First-principles data

In5GaP4Sb2 (space group C222), +0.5% uniaxial strain along [010] | DFT (r2SCAN) | cell volume per atom: 28 Å3/atom
Ni2CuAl (space group Fm-3m) | MS-B86bl | cell volume per atom: 11 Å3/atom
Mg5Se2Te3 (space group I-4m2), +1.6% uniaxial strain along [001] | SevenNet-0 (machine-learned potential) | cell volume per atom: 31 Å3/atom
CdPtV₆ (space group Pm3̄, No. 200) | r²SCAN+D3(BJ) | cell volume per atom: 14 Å3/atom
PbSn₃O₈ (space group Pm, No. 6) | SevenNet-0 (machine-learned potential) | cell volume per atom: 13 Å3/atom
2H-TaS₂ (space group P6₃/mmc, No. 194) | rev-vdW-DF2 | cell volume per atom: 19 Å3/atom; vs measured: volume 19.18 Å³/atom (diffraction)
KNaZn2P2 (space group P4mm) | DFT-PBEsol | cell volume per atom: 21 Å3/atom
In₂B₅N₄As₃ (space group Cm, No. 8) | DFT-PBEsol | cell volume per atom: 13 Å3/atom